According to r²SCAN+U, MnPdTeO6 (space group P312) has a maximum atomic magnetic moment μ_max of 2.63 μ_B, a magnetisation μ_0M of 0.00 T and an energy change from FM to the most stable non-FM ordering of -17 meV per magnetic atom.
According to r2SCAN, TaVC2 (space group No. 141) has a maximum atomic magnetic moment μ_max of 0.82 μ_B, a magnetisation μ_0M of 0.00 T, a spin polarization ratio at the Fermi energy (absolute value) of 0.00 % and an energy change from FM to the most stable non-FM ordering of -56 meV per magnetic atom.
In experiments on La2CoO4 (Cmce), the ordered moment is 2.9 μB (for Co). According to HSE06, La2CoO4 (space group I4/mmm) has a maximum atomic magnetic moment μ_max of 2.52 μ_B, a magnetisation μ_0M of 0.00 T and an energy change from FM to the most stable non-FM ordering of -86 meV per magnetic atom.
At the r2SCAN level, Pa3N4Te (space group No. 166) shows a maximum atomic magnetic moment μ_max of 0.24 μ_B, a magnetisation μ_0M of 0.00 T and an energy change from FM to the most stable non-FM ordering of -2 meV per magnetic atom.
At the r²SCAN+U level, Y11MnW12O48 (space group No. 10) (remark: the magnetic order is undecided) shows a maximum atomic magnetic moment μ_max of 3.42 μ_B, a magnetisation μ_0M of 0.10 T and an energy change from FM to the most stable non-FM ordering of -3 meV per magnetic atom.
At the r²SCAN+U level, Li2FeO2 (space group Immm) shows a maximum atomic magnetic moment μ_max of 3.45 μ_B, a magnetisation μ_0M of 0.00 T and an energy change from FM to the most stable non-FM ordering of -17 meV per magnetic atom.
At the r²SCAN+rVV10 level, MgHg30Be8TcSe40 (space group No. 1) (remark: the magnetic order is undecided) shows a maximum atomic magnetic moment μ_max of 3.23 μ_B, a magnetisation μ_0M of 0.00 T, a spin polarization ratio at the Fermi energy (absolute value) of 0.00 % and an energy change from FM to the most stable non-FM ordering of -1 meV per magnetic atom.
According to r²SCAN+U, BaLaNiPaO6 (space group No. 7) (remark: the magnetic order is undecided) has a maximum atomic magnetic moment μ_max of 1.71 μ_B, a magnetisation μ_0M of 0.00 T and an energy change from FM to the most stable non-FM ordering of 0.0 meV per magnetic atom.
At the HSE06 level, Ac2AlVO6 (space group No. 225) shows a maximum atomic magnetic moment μ_max of 1.49 μ_B, a magnetisation μ_0M of 0.00 T and an energy change from FM to the most stable non-FM ordering of -10 meV per magnetic atom.
According to r2SCAN, FePtGa (space group No. 194) has a maximum atomic magnetic moment μ_max of 3.16 μ_B, a magnetisation μ_0M of 0.85 T, a spin polarization ratio at the Fermi energy (absolute value) of 47 % and an energy change from FM to the most stable non-FM ordering of 39 meV per magnetic atom.
According to r²SCAN+rVV10, In3Se4S (space group No. 8) (remark: the magnetic order is undecided) has a maximum atomic magnetic moment μ_max of 0.36 μ_B, a magnetisation μ_0M of 0.06 T, a spin polarization ratio at the Fermi energy (absolute value) of 95 % and an energy change from FM to the most stable non-FM ordering of 0.0 meV per magnetic atom.
Experimentally, HfMn6Sn6 (P6/mmm) has an ordered moment of 2.18 μB (powder, for Mn, 2 K, neutron diffraction). At the r2SCAN level, HfMn6Sn6 (space group No. 191) shows a maximum atomic magnetic moment μ_max of 3.59 μ_B, a magnetisation μ_0M of 0.00 T, a spin polarization ratio at the Fermi energy (absolute value) of 0.00 % and an energy change from FM to the most stable non-FM ordering of -30 meV per magnetic atom.
According to r2SCAN, CoNi2OsIr4Pt2 (space group No. 123) (remark: the magnetic order is undecided) has a maximum atomic magnetic moment μ_max of 2.21 μ_B, a magnetisation μ_0M of 0.00 T, a spin polarization ratio at the Fermi energy (absolute value) of 0.00 % and an energy change from FM to the most stable non-FM ordering of -11 meV per magnetic atom.
At the r2SCAN level, CsGdOs4Si2As2 (space group No. 123) (remark: the magnetic order is undecided) shows a maximum atomic magnetic moment μ_max of 7.05 μ_B, a magnetisation μ_0M of 0.00 T, a spin polarization ratio at the Fermi energy (absolute value) of 0.00 % and an energy change from FM to the most stable non-FM ordering of -1 meV per magnetic atom.
In the lab, MgCr2O4 (Fd-3m) shows an ordered moment of 2.63 μB (for Cr, 4.2 K). At the r2SCAN level, MgCr2O4 (space group No. 227) shows a maximum atomic magnetic moment μ_max of 2.41 μ_B, a magnetisation μ_0M of 0.00 T and an energy change from FM to the most stable non-FM ordering of -38 meV per magnetic atom.
At the r²SCAN0 level, PtAl7F24 (space group No. 2) (remark: the magnetic order is undecided) shows a maximum atomic magnetic moment μ_max of 0.59 μ_B, a magnetisation μ_0M of 0.03 T and an energy change from FM to the most stable non-FM ordering of 0.0 meV per magnetic atom.
According to r²SCAN+U+rVV10, Ni2GeRe2TeO14 (space group No. 163) has a maximum atomic magnetic moment μ_max of 1.72 μ_B, a magnetisation μ_0M of 0.00 T and an energy change from FM to the most stable non-FM ordering of -2 meV per magnetic atom.
At the r²SCAN+U level, CuFeO(PO4) (space group Pnma) shows a maximum atomic magnetic moment μ_max of 3.91 μ_B, a magnetisation μ_0M of 0.00 T and an energy change from FM to the most stable non-FM ordering of -57 meV per magnetic atom.
According to r2SCAN, Ca9Ir (space group No. 164) (remark: the magnetic order is undecided) has a maximum atomic magnetic moment μ_max of 0.04 μ_B, a magnetisation μ_0M of 0.02 T and a spin polarization ratio at the Fermi energy (absolute value) of 12 %.
In experiments on CrTe2 (P-3m1), the saturation moment per atom is 0.5667 μB. According to r²SCAN+rVV10, 1T-CrTe2 (space group No. 164) (remark: the magnetic order is undecided) has a maximum atomic magnetic moment μ_max of 2.96 μ_B, a magnetisation μ_0M of 0.38 T, a spin polarization ratio at the Fermi energy (absolute value) of 29 % and an energy change from FM to the most stable non-FM ordering of 2 meV per magnetic atom.
According to r2SCAN, MnAlB (space group Cmcm) has a maximum atomic magnetic moment μ_max of 2.37 μ_B, a magnetisation μ_0M of 0.00 T, a spin polarization ratio at the Fermi energy (absolute value) of 0.00 % and an energy change from FM to the most stable non-FM ordering of -97 meV per magnetic atom.
According to r2SCAN, Co2PdO4 (space group P-3m1) (remark: the magnetic order is undecided) has a maximum atomic magnetic moment μ_max of 0.28 μ_B, a magnetisation μ_0M of 0.00 T, a spin polarization ratio at the Fermi energy (absolute value) of 0.00 % and an energy change from FM to the most stable non-FM ordering of -4 meV per magnetic atom.
According to r2SCAN, Mn2Co2PdSb2 (space group No. 115) has a maximum atomic magnetic moment μ_max of 3.88 μ_B, a magnetisation μ_0M of 1.10 T, a spin polarization ratio at the Fermi energy (absolute value) of 17 % and an energy change from FM to the most stable non-FM ordering of 12 meV per magnetic atom.
According to r2SCAN, YVRu2 (space group Fm-3m) has a maximum atomic magnetic moment μ_max of 0.72 μ_B, a magnetisation μ_0M of 0.00 T, a spin polarization ratio at the Fermi energy (absolute value) of 0.00 % and an energy change from FM to the most stable non-FM ordering of -11 meV per magnetic atom.